Pb4SnS2Te3 (space group C2/m), +0.5% biaxial strain in the (001) plane
functional: HSE06
calculated band gap: 0.4 eV

PbMnCa (space group P4/nmm)
functional: PET-OMat-S (machine-learned potential)
remark: not the ground state
volume: 26 Å³/atom

AlNb3CN3 (space group Pmm2)
functional: optB88-vdW
density of states within about 0.2 eV of the Fermi level: 0.336 states/eV per atom

MoHfN2 (space group P-6m2), shear strain of +4.5% between the [11-20] and [1-100] directions
functional: PBEsol
calculated band gap: 0.0 eV

rock-salt ZnTe (space group Fm-3m)
functional: rSCAN
density of states within about 0.2 eV of the Fermi level: 0.441 states/eV per atom
mean Fermi velocity: 6.085 10⁵ m/s

RuCo (space group P63/mmc)
functional: rSCAN
remark: doubtful: it includes the strain energy of another functional's geometry
formation energy: 0.2 eV/atom

stannite Cu2CdSnSe4 (space group I-42m), -2.4% biaxial strain in the (001) plane
functional: PBEsol
strain normal to the (001) plane: 3.224 %

alpha-Li3Sb
functional: r²SCAN
volume: 20 Å³/atom
measured: volume = 19.88 Å³/atom (diffraction)

TaCrS2Se2 (space group P3m1), (0001) in-plane biaxial strain of +1.5%
functional: rev-vdW-DF2
strain normal to the (0001) plane: -0.701 %

Gd2ScNbO7 (space group Imma)
functional: PBE+U
net magnetic moment: 1.3 μB/atom

GaS (space group P63/mmc)
functional: PBE+D3(BJ)
remark: doubtful
energy relative to the R-3m structure: 240.1 meV/atom

LiBPbO4 (space group I-4)
functional: SevenNet-0 (machine-learned potential)
bulk modulus: 56 GPa

AlGaIn2O6 (space group R3)
functional: r²SCAN
formation energy: -2.2 eV/atom

CsCl-type ZrRu
functional: PBEsol
bulk modulus: 199 GPa

Y3TiO6 (space group P-62m), +1.5% biaxial strain in the (0001) plane
functional: MACE-MPA-0 (machine-learned potential)
energy relative to the unstrained cell: 2.950 meV/atom
mean in-plane stress, positive in tension: 1.748 GPa

wurtzite ZnS, -1.2% [11-20] uniaxial strain
functional: PBEsol+D3(BJ)
calculated band gap: 2.5 eV
measured: unstrained ZnS (2H, P63mc): band gap = 3.91 eV (2 K, gap at Gamma)

Pd5CoSi2Ge (space group Amm2), -1% uniaxial strain along [100]
functional: PET-OMat-S (machine-learned potential)
energy relative to the unstrained cell: 0.334 meV/atom
uniaxial stress, positive in tension: -0.765 GPa

Al9Fe2Ba (space group P6/mmm), (0001) in-plane biaxial strain of -1.5%
functional: MS2
remark: doubtful
density of states within about 0.4 eV of the Fermi level: 0.513 states/eV per atom

ZrCo6SiGe5 (space group P-6m2)
functional: PET-OMat-S (machine-learned potential)
bulk modulus: 172 GPa

ScCo3B2 (space group P6/mmm), -1.5% biaxial strain in the (11-20) plane
functional: PBE
volume: 10 Å³/atom
measured: unstrained ScCo3B2 (P6/mmm): volume = 10.27 Å³/atom (diffraction)

Al3B3N4Sb2 (space group Cm)
functional: vdW-DF-C09
formation energy: -0.5 eV/atom

TaWMo2Se8 (space group P-6m2), -0.5% biaxial strain in the (11-20) plane
functional: LDA
density of states within about 0.4 eV of the Fermi level: 0.202 states/eV per atom

AlB2-type HfB2 (space group P6/mmm), -3% [0001] uniaxial strain
functional: PBE
lowest optical phonon at the zone centre (negative if imaginary): 457.1 cm⁻¹

In4Te2SeS (space group P3m1), (0001) in-plane biaxial strain of -2%
functional: HSE06@PBE
calculated band gap: 0.8 eV

Mg2SnSiP4 (space group I-4)
functional: PBEsol
hole mass (harmonic mean over directions): 0.387 m_e

AlInSb2 (space group P-4m2)
functional: PBE
mean electron effective mass: 0.03 m_e

TaZr3C2Ge2 (space group Cmm2)
functional: SevenNet-0 (machine-learned potential)
formation energy: -0.2 eV/atom

rutile NbO2 (space group P42/mnm), at 2 gigapascals
functional: r²SCAN
density of states within about 0.2 eV of the Fermi level: 0.445 states/eV per atom

NiTi5BSi2 (space group Amm2), (001) in-plane biaxial strain of +1%
functional: CHGNet 0.3.0 (machine-learned potential)
volume: 14 Å³/atom

Ga2InSc2N5 (space group R-3m), (0001) in-plane biaxial strain of +2.25%, no out-of-plane cell relaxation
functional: LAK
calculated band gap: 1.6 eV

KCsTe (space group F-43m)
functional: PBEsol
formation energy: -1.0 eV/atom

GeSi5C6 (space group P31m), +0.5% biaxial strain in the (10-10) plane
functional: PBE
calculated smallest direct gap: 2.344 eV